First-principles data

crystal	space group	case	observed	functional	remark	result
Ag3Ca	Pm-3m, #221	-	-	PBE	-	density of states within about 0.4 eV of the Fermi level 0.449 states/eV per atom; highest zone-centre vibration of the computed cell 186.0 cm⁻¹; energy of mixing from Ca and Ag in the Fm-3m structure -156.4 meV/atom
C2HfTa	P4/mmm, #123	-	C2HfTa (alloy, Fm-3m): Young's modulus = 523.8 GPa	PET-OMAD-S (machine-learned potential)	-	shear modulus (Hill average) 168.0 GPa; Young's modulus (Hill average) 416.9 GPa; highest zone-centre vibration of the computed cell 631.6 cm⁻¹; energy of mixing from TaC and HfC in the Fm-3m structure -39.50 meV/atom; Poisson's ratio (Hill average) 0.240; longitudinal speed of sound in a polycrystal 5.960 km/s
AsIn2P	P-4m2, #115	-	-	PBEsol	-	elastic constant C44 37.86 GPa; Poisson's ratio (Hill average) 0.295; Vickers hardness (empirical estimate) 4.307 GPa; longitudinal speed of sound in a polycrystal 4.346 km/s; transverse speed of sound in a polycrystal 2.341 km/s; elastic Debye temperature 260.1 K
cubic O3Re	Pm-3m, #221	at 5 GPa	O3Re (Pm-3m) at ambient pressure: volume = 13.02 Å³/atom (diffraction)	PBEsol	-	volume 13 Å³/atom
AuCs	Pm-3m, #221	+0.8% biaxial strain in the (110) plane	unstrained AuCs (Pm-3m): volume = 38.60 Å³/atom (293 K, diffraction)	AM05	-	volume 37 Å³/atom
LaRu2Si2	I4/mmm, #139	-	-	PBEsol	-	volume 17 Å³/atom
w-BN	-	-	BN (hexagonal layered (h-BN), P63/mmc): highest zone-centre phonon = 1365 cm⁻¹ (powder, Raman spectroscopy)	PBEsol	without LO-TO splitting	highest zone-center phonon 1116 cm-1
Cr3Ga	Pm-3n	-	-	PBEsol	-	Poisson's ratio (Hill average) 0.270; longitudinal speed of sound in a polycrystal 7.186 km/s; transverse speed of sound in a polycrystal 4.035 km/s; elastic Debye temperature 589.6 K
rock-salt HLi	-	at 10 GPa	HLi (Fm-3m) at ambient pressure: shear modulus = 36 GPa (isotropic average of measured elastic constants), Young's modulus = 77.6 GPa (powder, ultrasonic pulse-echo), C12 = 15.4 GPa (single crystal, 298 K, 7Li isotope, adiabatic), C44 = 45.01 GPa (single crystal, 298 K, natural Li isotopes, adiabatic); HLi (NaCl type, Fm-3m) at ambient pressure: C11 = 67.5 GPa (single crystal, 298 K, 7Li isotope, ultrasonic)	PBEsol	-	shear modulus (Hill average) 65.25 GPa; Young's modulus (Hill average) 149.1 GPa; elastic constant C11 169.7 GPa; elastic constant C12 19.35 GPa; elastic constant C44 59.37 GPa
B2 MoTa	-	1 + 1 superlattice	-	WC	-	theoretical band gap 0.0 eV
graphite (C)	P6_3/mmc, #194	at 4 GPa	C (graphite, P63/mmc) at ambient pressure: a = 2.456, c = 6.706 Å; C (lonsdaleite, P63/mmc) at ambient pressure: density = 3.51 g/cm³	rev-vdW-DF2	-	lattice constant a 2.457 Å; lattice constant c 6.169 Å; density 2.473 g/cm³; mean distance to the nearest neighbour 1.419 Å; shortest distance from C to its first shell of neighbours 1.419 Å; longest distance from C to its first shell of neighbours 1.419 Å
Li	Im-3m	at 3 GPa	Li (Im-3m) at ambient pressure: linear thermal expansion coefficient = 46 10⁻⁶/K (298 K); Li (bcc, Im-3m) at ambient pressure: Grüneisen parameter = 0.9	PBE	doubtful	mean linear thermal expansion coefficient at 300 K 21.22 10⁻⁶/K; mean Grüneisen parameter at 300 K 0.694
GeSi2Sn	Pmm2, #25	+2.25% biaxial strain in the (001) plane	-	r2SCAN	-	lowest optical phonon at the zone centre (negative if imaginary) 89.17 cm⁻¹
CrB-type BNi	-	+3% biaxial strain in the (001) plane	unstrained BNi (Cmcm): volume = 8.02 Å³/atom (diffraction)	rev-vdW-DF2	-	volume 8 Å³/atom
MgRu2	Fd-3m	-	-	PBEsol	-	formation energy 0.2 eV/atom
HgS2Zn	P3m1, #156	-	-	Stillinger-Weber (force field)	-	shear modulus (Hill average) 28.11 GPa; Young's modulus (Hill average) 76.12 GPa; elastic constant C11 130.4 GPa; elastic constant C12 67.39 GPa; elastic constant C13 63.97 GPa; elastic constant C33 130.2 GPa
trigonal BaSi2	P-3m1, #164	-	-	r2SCAN	-	resistivity from phonons at 300 K (in the basal plane) 27.96 μΩ cm; resistivity from phonons at 300 K (along c) 49.28 μΩ cm; electron-phonon coupling constant λ 0.362; electrons' mean free path at 300 K 9.032 nm
hcp Ti	-	-	shear modulus = 44 GPa, Young's modulus = 120 GPa (polycrystal, 99.4 wt.% purity), C11 = 160 GPa (α (hcp), single crystal, 298 K), C12 = 92 GPa (hcp alpha, single crystal, ultrasonic)	PBEsol	-	density of states within about 0.2 eV of the Fermi level 1.068 states/eV per atom; mean Fermi velocity 2.742 10⁵ m/s; shear modulus (Hill average) 45.08 GPa; Young's modulus (Hill average) 120.1 GPa; elastic constant C11 179.1 GPa; elastic constant C12 92.80 GPa
As2O6Pb	P-31m, #162	-	-	HSE06@PBE	-	theoretical smallest direct gap 3.807 eV
TaNb	Pm-3m	-	-	PBEsol	-	density 12.91 g/cm³; mean distance to the nearest neighbour 2.839 Å; lattice constant a 3.278 Å; mean distance from the Nb site to its 8 nearest neighbours 2.839 Å
delafossite AgInO2	R-3m, #166	-	-	SCAN	-	electron effective mass 0.32 m_e
Sc2GaN3	Immm	-	-	PBEsol on HSE06 bands + spin-orbit coupling	-	electron mobility at 300 K (mean over directions) 298.6 cm²/(V s); hole mobility at 300 K (mean over directions) 133.3 cm²/(V s)
V	Im-3m, #229	at 16 GPa	V (Im-3m) at ambient pressure: volume = 13.72 Å³/atom (diffraction)	PET-OMat-S (machine-learned potential)	-	volume 12 Å³/atom
fluorite-type F2Sr	-	at 10 GPa	-	GW (G₀W₀@PBE)	-	theoretical band gap 10.8 eV